Computed values

We ran r²SCAN on TiAuAl (F4̄3m) and found that its lattice parameter a is 6.068 Å, its calculated density is 8.080 g/cm^3, its average distance from each atom to its closest neighbor is 2.628 Å and its separation of the closest pair of atoms is 2.628 Å.
When SnSi5 (P1) is calculated with r²SCAN, the lattice parameter a is 3.973 Å, the b-axis length is 7.967 Å and the cell length c is 8.918 Å.
We ran r²SCAN on substitutional Ta on the In site in A15 Nb₃In (substituted fraction x = 1/8) and found that its lattice parameter a is 5.301 Å, its avg. dopant–NN distance (12 neighbors) is 2.931 Å and its ΔV/V (per-atom volumes) is -0.291 %.
We ran GGA-PBEsol on substitutional Pt on the Co site in inverse Heusler Mn₂CoGe (substituted fraction x = 1/8) (remark: doubtful) and found that its lattice parameter a is 5.683 Å, its avg. dopant–NN distance (8 neighbors) is 2.557 Å and its ΔV/V (per-atom volumes) is 1.905 %.
When In3Te (Pnma) is calculated with GGA-PBEsol, the lattice parameter a is 8.298 Å, the b-axis length is 8.295 Å, the cell length c is 6.454 Å, the calculated density is 7.058 g/cm^3, the average distance from each atom to its closest neighbor is 3.027 Å and the separation of the closest pair of atoms is 3.014 Å.
When Fe₄PdNi₅ (Pmmm) is calculated with GGA-PBEsol, the lattice parameter a is 2.525 Å, the b-axis length is 3.492 Å, the cell length c is 12.72 Å, the calculated density is 9.228 g/cm^3, the average distance from each atom to its closest neighbor is 2.467 Å and the mean bond length at the Fe site for 12-fold coordination is 2.497 Å.
When substitutional Ge on the Si site in La₂InSi₂ (P4/mbm) (substituted fraction x = 1/12) is calculated with r²SCAN, the lattice parameter a is 7.557 Å, the cell length c is 4.485 Å, the mean dopant–nearest-neighbour distance is 2.425 Å and the ΔV/V (per-atom volumes) is 0.301 %.
We ran r²SCAN on Ti4O7 (P-1) and found that its lattice parameter a is 5.590 Å, its b-axis length is 6.903 Å and its cell length c is 7.110 Å. As measured, Ti4O7 (P-1) has a = 5.593 Å (X-ray diffraction, on the paper's own axes).
When Ga substituting for Si in Zr3C2Si (P63/mmc) (1 in 8) is calculated with r²SCAN, the lattice parameter a is 3.344 Å, the cell length c is 18.91 Å, the avg. dopant–NN distance (6 neighbors) is 2.889 Å and the ΔV/V (per-atom volumes) is 0.340 %.
We ran GGA-PBEsol on UFe₂B₆ (Immm) and found that its lattice parameter a is 3.094 Å, its b-axis length is 6.026 Å and its cell length c is 8.162 Å. Experimentally, it has a = 3.137, b = 6.181, c = 8.225 Å (single crystal, single-crystal X-ray diffraction, on the paper's own axes).
We ran HSE on substitutional P on the O site (site 3 of 8) in β-BiTaO₄ (substituted fraction x = 1/16) and found that its lattice parameter a is 5.735 Å, its b-axis length is 7.987 Å, its cell length c is 7.719 Å, its avg. dopant–NN distance (2 neighbors) is 2.531 Å and its ΔV/V (per-atom volumes) is 5.554 %.
When substitutional Cd on the Si site in low quartz (SiO₂) (substituted fraction x = 1/18) is calculated with r²SCAN, the lattice parameter a is 4.931 Å, the cell length c is 5.499 Å, the avg. dopant–NN distance (4 neighbors) is 2.061 Å and the ΔV/V (per-atom volumes) is 2.453 %.
When substitutional Ti on the Sc site in SrScSb (P4/nmm) (substituted fraction x = 1/8) is calculated with GGA-PBEsol, the lattice parameter a is 4.498 Å, the cell length c is 8.548 Å, the avg. dopant–NN distance (8 neighbors) is 3.035 Å and the ΔV/V (per-atom volumes) is -1.008 %.
When YTi2Rh2 (I4/mmm) is calculated with r²SCAN, the lattice parameter a is 4.231 Å and the cell length c is 10.61 Å.
We ran GGA-PBEsol on substitutional Cd on the Mn site in L21 MnCo₂Ge (with 12.5% cadmium) and found that its lattice parameter a is 5.684 Å, its avg. dopant–NN distance (8 neighbors) is 2.539 Å and its ΔV/V (per-atom volumes) is 1.639 %.
We ran r²SCAN on Ir2Ga (P2/m) and found that its lattice parameter a is 4.620 Å, its b-axis length is 2.805 Å and its cell length c is 6.578 Å.
When substitutional In on the Cd site in PbCdI₄ (C2/m) (substituted fraction x = 1/6) is calculated with r²SCAN+D3(BJ), the lattice parameter a is 15.96 Å, the b-axis length is 4.415 Å, the cell length c is 7.766 Å, the avg. dopant–NN distance (6 neighbors) is 3.146 Å and the ΔV/V (per-atom volumes) is 0.319 %.
When Sc₂RhPd (P4/mmm) is calculated with r²SCAN, the lattice parameter a is 3.225 Å and the cell length c is 6.612 Å.
When Hf substituting for Pd (site 1 of 2) in D022 NbPd3 (I4/mmm) (1 in 27) is calculated with r²SCAN, the lattice parameter a is 3.922 Å, the cell length c is 8.037 Å, the avg. dopant–NN distance (12 neighbors) is 2.831 Å and the ΔV/V (per-atom volumes) is 1.254 %.
When AuIn2 (P31m) is calculated with GGA-PBEsol, the lattice parameter a is 7.616 Å and the cell length c is 3.927 Å.
We ran HSE on MgCdSSe (Pm) and found that its lattice parameter a is 5.897 Å, its b-axis length is 4.181 Å, its cell length c is 8.360 Å, its calculated density is 3.992 g/cm^3, its average distance from each atom to its closest neighbor is 2.507 Å and its β (conventional cell) is 90.22 °.
When VWMoRu (F-43m) is calculated with r²SCAN, the lattice parameter a is 6.156 Å.
We ran HSE on Hg5O4Cl2 (Ibam) and found that its lattice parameter a is 6.196 Å, its b-axis length is 11.90 Å and its cell length c is 11.70 Å. As measured, it has a = 6.105, b = 11.619, c = 11.71 Å (diffraction, on the paper's own axes).
When α-As₂Te₃ is calculated with r²SCAN+D3(BJ), the lattice parameter a is 14.63 Å, the b-axis length is 4.013 Å and the cell length c is 9.987 Å. As measured, it has a = 14.4 Å (300 K, on the paper's own axes).